Calculated properties

* LaTaO4 (I-4m2): PBEsol volume 16.0 Å³ per atom [observed: LaTaO4 (Cmc21): volume 13.70 Å³/atom (diffraction)]
* Li2RuSb2 (Cmcm), (010) surface, 14.0 Å film: PBEsol mean distance to the nearest neighbour 2.728 Å, distance between the film's outermost nuclei 11.81 Å, shortest distance between two atoms 2.484 Å
* InAl2P2As (P3m1, #156): GFN1-xTB (tight binding) bulk modulus 67 GPa
* lithium gallium selenide (LiGaSe2) (R3m, #160), (11-20)-oriented surface, thickness t = 8.1 Å: PBEsol electron affinity 4.48 eV
* cubic strontium fluoride (110), thickness t = 10.2 Å: PBE electron affinity 0.93 eV
* SrGa2Al2 (010) (C2/m, #12), thickness t = 6.6 Å: PBEsol surface energy 0.89 J/m²
* AgCuAs2S2 (100) (Pmn21, #31), thickness t = 3.9 Å: PBE+D3 (remark: doubtful: it includes the strain energy of another functional's geometry) surface energy 0.52 J/m²
* SnSi2 (I41/amd), (101) surface, 8.0 Å film, hydrogen-capped: PBE ionization potential 4.46 eV
* In2GaAs3 (P3m1, #156), neutral vacancy on the gallium sublattice, relative to the pure elements, supercell of 24 atoms: PBEsol (remark: doubtful) defect formation energy 2.95 eV
* GeSi3 (R3m), neutral Si vacancy (site 3 of 6), 32-atom cell, Si-rich: PBE (remark: doubtful: the cell, or its vacuum, may be too small for this result) defect formation energy 2.98 eV
* titanium tribromide (TiBr3) (P-1, #2), two-dimensional structure, layer number N = 1: LDA calculated band gap 0.00 eV
* beta-gallium selenide (P63/mmc, #194): PBE+D3(BJ) calculated smallest direct gap 0.844 eV [observed: smallest direct gap 1.97 eV (powder, diffuse reflectance)]